Computed values

With hybrid DFT (HSE06), we obtain for a neutral copper vacancy (V<sub>Cu</sub>) (11-fold site) in Ni<sub>2</sub>Cu<sub>7</sub> (P-62m) (27-atom supercell, Ni-rich conditions) (remark: doubtful: it includes the strain energy of another functional's geometry) a defect formation energy of 0.71 eV.

Calculations on CaGa<sub>2</sub>Al (001) (Pnma) (5.6 Å thick film) with BEEF-vdW yield a work function φ of 3.91 eV.

With DFT-PBEsol, we obtain for Pd<sub>6</sub>CuAs (100) (I4/mmm) (10.1 Å thick film) a γ<sub>surf</sub> of 1.54 J/m^2.

Calculations on RbSc<sub>2</sub>F<sub>7</sub> (Cmmm) with SevenNet-l3i5 (machine-learned potential) yield a G<sub>Hill</sub> of 37.84 GPa, a VRH Young's modulus of 96.72 GPa, a Poisson's ratio ν<sub>H</sub> in the Hill approximation of 0.278, a longitudinal sound velocity v<sub>l</sub> (polycrystalline) of 5.989 km/s, a transverse sound velocity v<sub>t</sub> of the polycrystalline aggregate of 3.320 km/s and a Debye characteristic temperature from elastic data of 447.3 K.

Calculations on Sr<sub>2</sub>Cu<sub>4</sub>GeAs<sub>3</sub> (P-4m2) with N12 yield a N(E) within ~0.4 eV of E<sub>F</sub> of 0.318 states/eV per atom.

With DFT (LDA), we obtain for Ba<sub>3</sub>Ga<sub>4</sub>Si<sub>2</sub> (110) (C2/m) (16.2 Å thick film) a theoretical band gap E<sub>g</sub> of 0.00 eV.

Calculations on W<sub>2</sub>RuSe<sub>4</sub> (010) (P-1) (13.2 Å thick film) with DFT-PBEsol yield a valence band maximum below the vacuum level of 4.83 eV.

With hybrid DFT (HSE06), we obtain for the (110) surface of Mn2Ag2AlS6 (C2/m) (9.7 Å film) a valence band maximum below the vacuum level of 6.06 eV.

With evGW0@r2SCAN, we obtain for a neutral native selenium interstitial (Se<sub>i</sub>) in ordered Hg<sub>0.5</sub>Zn<sub>0.5</sub>Se (Pmn2<sub>1</sub>) (cell size N<sub>atoms</sub> = 32) a theoretical largest spacing between adjacent energy levels near the Fermi level of 0.588 eV and a theoretical energy gap between occupied and unoccupied states of 0.588 eV.

Calculations on La<sub>2</sub>YSb<sub>2</sub> (P4/mbm) with PET-OMAD-S (machine-learned potential) yield a bulk modulus B<sub>0</sub> of 56 GPa.

Calculations on Sc<sub>2</sub>SiGeO<sub>7</sub> (Imma) with SevenNet-l3i5 (machine-learned potential) yield a Debye characteristic temperature from elastic data of 795.5 K.

Calculations on LaCmCl<sub>6</sub> (P-6) with LDA (VWN) yield a largest local spin magnetic moment μ<sub>spin</sub> of 6.770 Bohr magnetons.

Calculations on a freestanding sheet of Cl4GaOTa with DFT-PBEsol yield a valence band maximum below the vacuum level of 6.84 eV.

With AM05, we obtain for Zr<sub>3</sub>AuC (110) (Cmcm) (12.9 Å thick film) a work function φ of 2.44 eV.

Calculations on neutral interstitial nitrogen (N<sub>i</sub>) in PuPd<sub>2</sub>Si<sub>2</sub> (Fmmm) (cell size N<sub>atoms</sub> = 30) with DFT (r2SCAN) yield a N(E) within ~0.4 eV of E<sub>F</sub> of 0.855 states/eV per atom, a spin polarisation of the electronic states near the Fermi level of 6.00 %, a total spin moment m<sub>s</sub> of the cell of 0.786 Bohr magnetons and a largest local spin magnetic moment μ<sub>spin</sub> of 4.949 Bohr magnetons.

With TASK, we obtain for neutral antisite aluminum on the vanadium sublattice (Al<sub>V</sub>) (site 2 of 2) in ordered V<sub>2</sub>In<sub>0.5</sub>Al<sub>0.5</sub>C (P-6m2) (cell size N<sub>atoms</sub> = 32) a N(E) within ~0.4 eV of E<sub>F</sub> of 0.543 states/eV per atom.

With hybrid DFT (HSE06), we obtain for nickel incorporated on the ruthenium sublattice (Ni<sub>Ru</sub>) in TaRuCu<sub>2</sub> (I4/mmm) (site fraction 1/9) a N(E) within ~0.4 eV of E<sub>F</sub> of 0.272 states/eV per atom.

With DFT (LDA), we obtain for an atomically thin sheet of Ge<sub>2</sub>AlTaO<sub>6</sub> a valence band maximum below the vacuum level of 6.00 eV.

In the lab, Cu2Te2O5Cl2 (P-4) shows an ordered moment of 0.67 μB (single crystal, for Cu, 1.5 K, single-crystal neutron diffraction). Calculations on Cu<sub>2</sub>Te<sub>2</sub>O<sub>5</sub>Cl<sub>2</sub> (P-4) with LDA+U (remark: not the ground state) yield a largest local spin magnetic moment μ<sub>spin</sub> of 0.631 Bohr magnetons.

With SG4, we obtain for neutral antisite strontium on the magnesium sublattice (Sr<sub>Mg</sub>) (site 2 of 3) in SrCa<sub>2</sub>Mg<sub>9</sub> (R-3m) (cell size N<sub>atoms</sub> = 48) a N(E) within ~0.4 eV of E<sub>F</sub> of 0.629 states/eV per atom.

Calculations on ordered Hf<sub>0.75</sub>Zr<sub>0.25</sub>TiAs (Amm2) with DFT (LDA) (remark: doubtful: it includes the strain energy of another functional's geometry) yield an enthalpy of formation of -1.00 eV/atom.

Calculations on Ti3Cu2Ga (P4/mmm) with DFT (r2SCAN) yield a mean atomic volume of 14.5 Å^3/atom.

With MACE-MPA-0 (machine-learned potential), we obtain for Cu<sub>2</sub>AlTeSe<sub>2</sub> (Cmc2<sub>1</sub>) a bulk modulus B<sub>0</sub> of 53 GPa.

With hybrid DFT (HSE06), we obtain for ordered Sn<sub>0.25</sub>Ge<sub>0.75</sub>Se<sub>0.75</sub>Te<sub>0.25</sub> (11-20) (R3m) (6.1 Å thick film) an E<sub>vac</sub> − E<sub>CBM</sub> of 4.08 eV.

Calculations on arsenic incorporated on the selenium sublattice (As<sub>Se</sub>) (site 2 of 3) in Na<sub>2</sub>GeSe<sub>3</sub> (P2<sub>1</sub>/c) (site fraction 1/24) with r2SCAN+rVV10 yield a total spin moment m<sub>s</sub> of the cell of 1 Bohr magnetons and a largest local spin magnetic moment μ<sub>spin</sub> of 0.389 Bohr magnetons.

Calculations on HfCo<sub>4</sub>As<sub>2</sub> (100) (P4<sub>2</sub>/mnm) (3.5 Å thick film) with PBEsol+DMFT yield a theoretical band gap E<sub>g</sub> of 0.00 eV.

Calculations on Ti<sub>4</sub>Nb<sub>3</sub> (110) (I4/mmm) (9.2 Å thick film) with DFT (r2SCAN) yield a mean nearest-neighbour distance of 2.704 Å, a distance between the top and bottom atomic planes of the slab of 6.884 Å and a minimum nearest-neighbour distance of 2.675 Å.

With DFT-PBEsol, we obtain for MoIr<sub>3</sub>Al<sub>2</sub> (110) (P4/mmm) (12.2 Å thick film) a γ<sub>surf</sub> of 2.74 J/m^2.

With HISS, we obtain for ordered Nb<sub>2</sub>In<sub>0.5</sub>Ga<sub>0.5</sub>B (P-6m2) a N(E) within ~0.4 eV of E<sub>F</sub> of 0.229 states/eV per atom.

Calculations on CaZnOS (11-20) (P6<sub>3</sub>mc) (5.6 Å thick film) with HSEsol (remark: doubtful: it includes the strain energy of another functional's geometry) yield a γ<sub>surf</sub> of 0.85 J/m^2.

In experiments on undoped SnO (P4/nmm), the band gap is 0.7 eV (indirect, approximate). With rVV10, we obtain for Sb substituting for Sn in SnO (Pca21) (1 in 16) a theoretical largest spacing between adjacent energy levels near the Fermi level of 1.632 eV and a theoretical energy gap between occupied and unoccupied states of 0.000 eV.

Calculations on bismuth incorporated on the sodium sublattice (Bi<sub>Na</sub>) (next to 8 Na) in ordered Na<sub>0.625</sub>Li<sub>0.375</sub> (Im-3m) (site fraction 1/20) with DFT (r2SCAN) yield a ⟨d⟩ from the doped site to its 8 NNs of 3.267 Å.